At the HSE06+D3 level, VS2 (P63/mmc) shows a position of the strongest Raman peak (HSE06) of 383 cm^-1, an absolute Raman efficiency of the dominant line above 50 cm⁻¹ at the HSE06 level of 20395.0 10⁻⁹ per cm and steradian, a total Raman dS/dΩ (HSE06, non-LO modes with ω > 50 cm⁻¹) of 24712.1 10⁻⁹ per cm and steradian, a fraction of the total integrated Raman intensity in the strongest peak (HSE06) of 83 % and an ω_max(Γ) in HSE06 without LO-TO splitting of 489 cm^-1. Measurements on VS2 (P-3m1) find a highest zone-centre phonon of 390 cm⁻¹ (powder, 5 K, far-infrared absorption in a CsI pellet).
At the DFT-r2SCAN level, Al2GaSc (P4/mmm) shows an E_form of -0.49 eV per atom.
At the HSE06 with spin-orbit coupling where it matters, averaged at 300 K, over all directions level, In2CaSe4 (Cccm) shows an average effective mass of holes with the HSE06 hybrid functional of 0.68 m₀.
At the DFT-HSE06 level, ordered BeTe0.8S0.2 (I-4m2) shows a calculated bandgap of 2.47 eV.